DFT results

orthorhombic Rh2Ni3 (Immm), +0.75% biaxial strain in the (001) plane by PBEsol → volume per atom 11.8 Å^3/atom
Y4FeZn3 (P4/mmm) by PBEsol → volume per atom 20.9 Å^3/atom
monoclinic FeCo3Zn3O8 (C2/m) by PBE+U → volume per atom 10.4 Å^3/atom
eta2-AlCu by EAM (force field) → volume per atom 13.4 Å^3/atom [observed: volume 14.03 Å³/atom (diffraction)]